First-principles data

According to HSE12s, the hafnium nitride Hf₂N (I4₁/amd) (cell parameters taken from Ti₂N) has a calculated bandgap of 0.00 eV.

According to r²SCAN+D4, Cd₂SeS (Cmmm) has a relative permittivity εr (electronic contribution, averaged over directions) of 5.606 and a directionally averaged long-wavelength refractive index of 2.368. Experiment gives Cd2SeS (alloy, P63mc) a refractive index of 2.35 (film, transmission).

At the WC level, the cesium silver rhodium hydride Cs₂AgRhH₆ (P-3m1) shows an elastic stiffness constant C33 of 126.6 GPa, an elastic stiffness constant C44 of 2.32 GPa and a ν_VRH of 0.318.

According to DFT (LDA), the magnesium scandium oxide MgSc₂O₄ (Cmcm) has a directional harmonic mean hole mass ⟨1/mh*⟩⁻¹ of 1.035 m_0.

At the hybrid DFT (HSE06) level, Ti₂CoGa₃ intermetallic (P4/mmm) shows a calculated bandgap of 0.00 eV.

According to rSCAN, α-Mg₂C₃ (applied [001]–[010] shear of +6.75%) has a calculated lowest direct band-gap energy E_dir of 2.991 eV.

At the r²SCAN+D3(BJ) level, SiN2 (Pa-3) (-1.2% biaxial strain in the (001) plane) shows a calculated lowest direct band-gap energy E_dir of 6.365 eV.

According to DFT-PBEsol, Rb2BiSbO4 (C2) has a V/N of 20.8 Å³/atom.

At the DFT (r2SCAN) level, the scandium nickel phosphide ScNi₆P₄ (P-6m2) shows an E_f of -0.72 eV per atom.

At the r²SCAN+rVV10 level, Ti₆Nb₃NiPd₂ intermetallic (Cmmm) (applied [100]–[001] shear of +2.25%) shows a near-Fermi-level density of states (DOS, window half-width ≈ 0.4 eV) of 0.979 states/eV per atom, an energy difference ΔE with respect to the unstrained lattice of 1.618 meV per atom and a shearing stress of 1.446 GPa.

According to DFT (LDA), Ti₃HfN₄Br₄ (Pm) (remark: doubtful: it includes the strain energy of another functional's geometry) has a ΔH_mix relative to TiNBr (R-3m) and HfNBr (R-3m) of 13.31 meV per atom.

According to hybrid DFT (HSE06), Co₂FeAl intermetallic (Fm-3m) (under biaxial strain of -3% in the (001) plane) (remark: without LO-TO splitting) has a maximum zone-center phonon frequency (no LO-TO splitting) of 372 cm-1.

According to PET-OMat-S+D3(BJ) (machine-learned potential), Al₃In₂P₄As (Imm2) has an elastic-constant Debye temperature TD of 376.4 K.

At the DFT (r2SCAN) level, In2SnBi2 (C2/m) (+1% biaxial strain in the (100) plane) (remark: without LO-TO splitting) shows a maximum zone-center phonon frequency (no LO-TO splitting) of 110 cm-1.

At the DFT-PBEsol level, ZnGe2O5 (C2/c) shows a V/N of 11.4 Å³/atom.

According to DFT (r2SCAN), TaCo₂Ru intermetallic (P4/mmm) has a near-Fermi-level density of states (DOS, window half-width ≈ 0.4 eV) of 0.918 states/eV per atom, a maximum phonon frequency at Γ (simulation cell) of 274.6 cm-1 and a ΔH_mix relative to TaCo₃ (Pm-3m) and TaRu₃ (Pm-3m) of 11.27 meV per atom.

At the DFT-PBEsol level, ScAg₂Al₃ intermetallic (P6/mmm) (cell parameters taken from ScCu₂Al₃) shows a near-Fermi-level density of states (DOS, window half-width ≈ 0.2 eV) of 0.272 states/eV per atom.

At the PET-MAD-S 1.6 (machine-learned potential) level, rhombohedral perovskite AlLaO₃ (+2.4% equibiaxial strain in (10-10), other strain components zero) shows an energy difference ΔE with respect to the unstrained lattice of 15.92 meV per atom and a mean in-plane normal stress in the tension-positive convention of 9.406 GPa.

According to PET-OMAD-S (machine-learned potential), the potassium sodium phosphide KNa₂P (Pmmn) has a V/N of 27.7 Å³/atom.

At the DFT (r2SCAN) level, Al5As4Sb (Imm2) (remark: without LO-TO splitting) shows a maximum zone-center phonon frequency (no LO-TO splitting) of 368 cm-1.

According to DFT (LDA), GaAl2B2Sb5 (Imm2) (remark: doubtful: it includes the strain energy of another functional's geometry) has an E_f of 0.22 eV per atom.

According to MGGAC, KGeF₃ (P2₁/m) (remark: doubtful) has a CBM effective mass of 1.37 m_0.

According to r²SCAN+SOC, Ti3RuCN (Imm2) (remark: doubtful: it includes the strain energy of another functional's geometry) has an E_f of -0.84 eV per atom.

According to r²SCAN+rVV10, the sodium calcium indium bromide NaCa₂InBr₆ (R3) has a CBM effective mass of 0.81 m_0.

According to MACE-MPA-0 (machine-learned potential), TiRhCu₂ intermetallic (P4/nmm) has an E_f of -0.33 eV per atom.

At the DFT-PBEsol level, the cadmium indium bismuth oxide Cd₂InBiO₆ (R3) shows a B0 of 140 GPa.

According to PBEsol+DMFT, Ta₂NbMo₃ intermetallic (P4/mmm) has a largest long-lived d-shell local moment in the paramagnetic state of 0.088 μ_B, a highest instantaneous on-site magnetic moment of the d electrons of 1.742 μ_B and a mass enhancement m*/m of 1.073.

At the DFT (r2SCAN) level, Y₃NbRu₄ intermetallic (P4/mmm) shows a unit cell dimension a of 3.301 angstrom, a lattice constant c of 13.59 angstrom, a ρ of 8.565 g cm⁻³ and an average distance from each atom to its closest neighbor of 2.831 angstrom.

At the MS-PBEl level, ScPt2In (P4/mmm) (remark: doubtful) shows a Fermi velocity averaged over the Fermi surface of 6.148 10⁵ m/s.

At the DFT-PBEsol level, Nb2VMn3 (P4/mmm) (+3% biaxial strain in the (110) plane) shows a near-Fermi-level density of states (DOS, window half-width ≈ 0.2 eV) of 0.423 states/eV per atom, an energy difference ΔE with respect to the unstrained lattice of 24.82 meV per atom and a mean in-plane normal stress in the tension-positive convention of 9.347 GPa.

According to PBEsol+DMFT, TiPdPt intermetallic (P6₃/mmc) has a largest long-lived d-shell local moment in the paramagnetic state of 0.171 μ_B, a highest instantaneous on-site magnetic moment of the d electrons of 1.579 μ_B and a mass enhancement m*/m of 1.157.

At the DFT-PBEsol level, CoSn2 (Fm-3m) (-1% biaxial strain in the (001) plane) shows a V/N of 18.8 Å³/atom. In the lab, unstrained CoSn2 (I4/mcm) shows a volume of 18.42 Å³/atom (diffraction).